Calculated properties

hybrid DFT (HSE06) predicts that GaBAsSb (Cc) has a cell volume per atom of 20.1 Å³/atom.
DFT (r2SCAN) gives cubic Co3Ge (Pm-3m, No. 221) (remark: doubtful: the cells may be in different spin or electronic states, so their differences needn't come from the stated change) a cell volume per atom of 11.6 Å³/atom.
hybrid DFT (HSE06) gives monoclinic Zn8AgAu (P2/m, No. 10) an E_f of -0.03 eV per atom.
r²SCAN+D3(BJ) gives orthorhombic PdNO2F6 (Cmmm, No. 65) (at a pressure of 1.5 GPa) a lowest optical phonon frequency at Γ (imaginary shown as negative) of -31.56 cm⁻¹.
MS-PBEl predicts that hexagonal TiNiAs (P63/mmc, No. 194) (remark: doubtful: it relaxed to a cell whose proportions differ from the given one's by over 8%) has an electronic density of states near the Fermi level (within about 0.2 eV) of 0.801 states/eV per atom.
WC predicts that trigonal Ca2Cu3 (P-3m1, No. 164) (remark: without LO-TO splitting) has an ω_max(Γ) of 262 cm⁻¹.
hybrid DFT (HSE06) predicts that tetragonal AuIn2SbTe2 (I-4m2, No. 119) (in the AgIn2SbTe2 lattice) has a calculated band gap of 0.00 eV.
SG4 gives TaAlB (Cmcm) an electronic density of states near the Fermi level (within about 0.4 eV) of 0.352 states/eV per atom.
MS-PBEl gives orthorhombic V3Ir5 (Amm2, No. 38) an electronic density of states near the Fermi level (within about 0.2 eV) of 0.733 states/eV per atom.
hybrid DFT (HSE06) predicts that HfZn3Ga3 (R-3m) has an electronic density of states near the Fermi level (within about 0.2 eV) of 0.215 states/eV per atom.
rVV10 predicts that trigonal TePI (P3m1, No. 156) (remark: doubtful) has an electron effective mass m* of 0.20 m₀.
BEEF-vdW predicts that trigonal HgAlSeI (P3m1, No. 156) has an electron effective mass m* of 0.25 m₀.
DFT (LDA) predicts that YAgS2 (P-3m1) (remark: without LO-TO splitting) has an ω_max(Γ) of 287 cm⁻¹.
DFT (r2SCAN) gives MgCd2HgTe4 (Pm) a cell volume per atom of 34.9 Å³/atom.
DFT (r2SCAN) predicts that tetragonal CaRuCoSi2 (I-4m2, No. 119) has an electron-phonon resistivity at 300 K of 24.2 uOhm cm.
r²SCAN+D3(BJ)-ATM gives LuGaO3 (R32) (on the lattice of ScGaO3) a calculated band gap of 4.31 eV.
HSE06+BSE gives monoclinic Cs2RbGaF6 (C2/m, No. 12) a binding energy of the first direct exciton of 1.715 eV, a lowest bright exciton energy of 7.333 eV and a real part of the complex refractive index at 589 nm with excitonic effects of 1.561.
Experiment gives MnSi2 (phase not stated) a density of 5.24 g/cm³ (286 K). DFT (r2SCAN) predicts that MnSi2 (P6422) has an a-axis lattice constant of 4.322 Å, a cell parameter along the c axis of 6.381 Å, a density of 5.362 g cm⁻³ and an average nearest-neighbor distance of 2.464 Å.
hybrid DFT (HSE06) gives trigonal LuInW2O8 (P-3m1, No. 164) a calculated band gap of 5.35 eV.
PET-MAD-S 1.6 (machine-learned potential) gives Ga5P2Sb3 (R3m) a C44 of 31.96 GPa, an isotropic Poisson ratio (VRH) of 0.248, an estimated Vickers hardness (empirical correlation) of 5.258 GPa, a polycrystalline longitudinal sound velocity of 4.522 km s⁻¹, an isotropic aggregate V_S of 2.617 km s⁻¹ and a Debye temperature from elastic wave velocities of 294.4 K.
DFT-PBEsol predicts that rhombohedral Au2In3Sb (R3m, No. 160) has a C33 of 97.82 GPa, a C44 of 15.84 GPa, a direction-averaged Drude plasma frequency of 5.780 eV, an ω_p (basal plane) of 5.744 eV, an ω_p ∥ c of 5.851 eV and a bulk resistivity × MFP, directional mean of 14.19 10⁻¹⁶ Ω m².
optPBE-vdW predicts that hexagonal ScPtSn (P63mc, No. 186) has an E_f of -0.93 eV per atom.
B1WC predicts that ScOF (Pnma) has a calculated band gap of 6.67 eV.
DFT (r2SCAN) gives trigonal Cd3Hg2ZnS6 (P3m1, No. 156) a calculated minimum direct energy gap of 0.700 eV.
rVV10 predicts that trigonal ordered ZrSe1.5Te0.5 (P3m1, No. 156) has a K_0 of 33 GPa.
Measurements on Li2Ga (Cmcm) find a formation enthalpy of -73.8 kJ/mol (by direct reaction calorimetry). OFR2 gives orthorhombic Li2Ga (Cmcm, No. 63) an E_f of -0.31 eV per atom.
DFT (LDA) predicts that tetragonal NbVAu2 (P4/mmm, No. 123) ((110) biaxial strain, ε = -0.75%) has an electronic density of states near the Fermi level (within about 0.2 eV) of 1.145 states/eV per atom and a mean Fermi velocity ⟨v_F⟩ of 3.321 10⁵ m/s.
DFT-PBEsol predicts that trigonal FrRbAg2Te2 (P-3m1, No. 164) has a C13 of 11.19 GPa, a C33 of 30.24 GPa, a C44 of 11.80 GPa, an isotropic Poisson ratio (VRH) of 0.264, a polycrystalline longitudinal sound velocity of 2.775 km s⁻¹ and an isotropic aggregate V_S of 1.570 km s⁻¹.
DFT (r2SCAN) predicts that cubic Mg4Co3PtSb4 (P-43m, No. 215) has an electronic density of states near the Fermi level (within about 0.4 eV) of 0.734 states/eV per atom, a highest Γ-point phonon frequency of the simulation cell of 293.3 cm⁻¹ and a mixing enthalpy with respect to F-43m MgCoSb and F-43m MgPtSb of -3.258 meV atom⁻¹.
DFT (r2SCAN) predicts that triclinic CdPb3Ga4O10 (P1, No. 1) has a lowest optical phonon frequency at Γ (imaginary shown as negative) of 38.89 cm⁻¹, a mean high-frequency relative permittivity of 4.484 and a mean long-wavelength refractive index of 2.118.
As measured, ZnSnAs2 (I-42d) has a volume of 25.04 Å³/atom (diffraction). OFR2 gives rhombohedral ZnSnAs2 (zinc tin arsenide) (R3m, No. 160) a cell volume per atom of 24.8 Å³/atom.
r²SCAN+SOC predicts that orthorhombic PdInSn (Cmmm, No. 65) has an electronic density of states near the Fermi level (within about 0.2 eV) of 0.357 states/eV per atom.